How well do first-principles methods describe Li6UO6 (R-3m)?

### Lattice constant a
| source | value | notes |
|---|---|---|
| HSE | 8.342 Å | calculated |
| r²SCAN | 8.368 Å | calculated |
| GGA-PBEsol | 8.352 Å | calculated |
| measured | 8.338 Å | diffraction |

### Lattice constant c
| source | value | notes |
|---|---|---|
| GGA-PBEsol | 7.359 Å | calculated |
| r²SCAN | 7.353 Å | calculated |
| HSE | 7.338 Å | calculated |
| measured | 7.352 Å | diffraction |

### Volume
| source | value | notes |
|---|---|---|
| GGA-PBEsol | 11.4 Å³/atom | calculated |
| PET-OMat-S (machine-learned potential) | 11.73 Å³/atom | calculated |
| r²SCAN | 11.43 Å³/atom | calculated |
| HSE | 11.34 Å³/atom | calculated |
| PET-MAD-S 1.6 (machine-learned potential) | 11.47 Å³/atom | calculated |
| r²SCAN+SOC | 11.41 Å³/atom | calculated |
| PBEsol+U+SOC | 11.41 Å³/atom | calculated |
| r²SCAN+D4 | 11.34 Å³/atom | calculated |
| BEEF-vdW | 11.74 Å³/atom | calculated |
| MACE-MPA-0 (machine-learned potential) | 11.95 Å³/atom | calculated |
| measured | 11.35 Å³/atom | diffraction |